Calculated properties

Within PBE, a (11-20) slab of Cd2Te3Zn (No. 156) (6.8 Å thick film) is found to have a calculated VBM–CBM gap of 1.52 eV.
Within r2SCAN, a (110) slab of rock salt NSc (No. 225) (6.4 Å thick film) is found to have a calculated VBM–CBM gap of 1.33 eV. Measurements on bulk NSc (Fm-3m) find a band gap of 0.9 eV.
The (11-20) surface of wurtzite CdSe (P63mc) (8.6 Å film) was studied in PBE, where its calculated VBM–CBM gap equals 1.63 eV. Measurements on bulk CdSe (P63mc) find a band gap of 1.8 eV (0 K).
Within HSE06, a (010) slab of BrIn (No. 63) (18.1 Å thick film) is found to have a calculated VBM–CBM gap of 1.41 eV. Measurements on bulk BrIn (Cmcm) find a band gap of 2.13 eV (single crystal, 2 K, wavelength-modulated absorption).